## hexagonal niobium phosphide (P6̄m2)
PET-OMat-S (machine-learned potential) results
remark: without LO-TO splitting
ω_max(Γ): 364 cm-1
measured: NbP (non-centrosymmetric body-centred tetragonal (NbAs type), I41md): highest zone-centre phonon = 389.2 cm⁻¹ (single crystal, 300 K, polarized micro-Raman)

## Rb2V2O5F2 (C2/c)
PBE+U results
volume per atom: 20.1 Å3/atom

## trigonal CdMgPI (P3m1), biaxially strained by -0.5% in the (0001) plane
PET-OMAD-S+D3(BJ) (machine-learned potential) results
total energy per atom referenced to zero strain: 0.489 meV atom⁻¹
direction-averaged in-plane stress σip (positive for tension): -0.550 GPa

## CuAl2 (I4/mmm)
LDA results
calculated bandgap: 0.00 eV
measured: CuAl2 (CuAl2 type, I4/mcm): band gap = 0 eV (a metal, no gap)